Calculated properties

GaMo₃O₆ [#166] / r2SCAN / average volume per atom: 12.9 Å³/atom
AgCu2AsO4 [P-1] / r2SCAN+rVV10 / average volume per atom: 12.6 Å³/atom
CuFeNbO₆ [#47] / r2SCAN+U / average volume per atom: 13.3 Å³/atom
CrFe₃As₃ [#12] / r2SCAN+rVV10 / average volume per atom: 15.0 Å³/atom
Hf2Ni5N [Pmma] / r2SCAN / average volume per atom: 12.1 Å³/atom
BN [F-43m] / PBEsol / average volume per atom: 5.9 Å³/atom; vs lab value: volume = 5.91 Å³/atom (diffraction)
CaAg4O3 [R-3m] / r2SCAN / average volume per atom: 14.3 Å³/atom
Ti₄Ru₃Cu₃ [#11] / r2SCAN / average volume per atom: 13.7 Å³/atom
Pd9Te [P4/nmm] / r2SCAN / average volume per atom: 15.6 Å³/atom
PdCu₂Sb₂ [#31] / PBEsol / average volume per atom: 18.5 Å³/atom
Sr3NiZn2Sb4 [P-1] / r2SCAN / average volume per atom: 27.1 Å³/atom
CsLi₃TiS₄ [#215] / HSEsol / average volume per atom: 27.3 Å³/atom
GeTeSe [#14] / r2SCAN+rVV10 / average volume per atom: 30.3 Å³/atom
ZrMoO₅ [#85] / r2SCAN+rVV10 / average volume per atom: 14.4 Å³/atom
MgV₂O₃ [#164] / r2SCAN+U / average volume per atom: 9.8 Å³/atom
Mn3MoN4 [Pmn21] / r2SCAN / average volume per atom: 12.5 Å³/atom